[PET-OMat-S (machine-learned potential)] B6P (space group R-3m), at 1.5 GPa: lowest zone-center optical phonon frequency (negative if imaginary) = 332.3 1/cm
[LDA] Pb2ZrTiO6 (space group Pmm2), +2.4% biaxial strain in the (010) plane: direction-averaged hole mass mh (harmonic mean) = 0.482 mₑ, E_strain = 9.420 meV per atom, ⟨σ∥⟩ (tension positive) = 4.485 GPa
[GGA-PBE] Al6PAs3Sb2 (space group P3m1): bulk modulus B = 61 GPa
[GGA-PBEsol] Ta2O5 (space group Cmmm), +2% uniaxial strain along [010], other dimensions held: calculated Eg^dir = 2.958 eV; vs measured: unstrained Ta2O5 (Amm2): band gap = 4.0 eV (powder, diffuse reflectance)
[GGA-PBEsol] Ruddlesden-Popper Ba2SnO4 (space group I4/mmm), +3% biaxial strain in the (110) plane, other dimensions held (remark: without LO-TO splitting): highest-frequency Γ mode without LO–TO splitting = 555 1/cm
[LDA] Pb2ZnI6 (space group P3m1): V/N = 35.8 Å³/atom
[GGA-PBEsol] GeSi3 (space group P-4m2), -4.5% biaxial strain in the (001) plane: ε⊥ (normal to the (001) plane) = 3.634 %
[GGA-PBE] WO3 (space group Cmcm), +1.5% shear strain between [001] and [100]: lowest zone-center optical phonon frequency (negative if imaginary) = 68.70 1/cm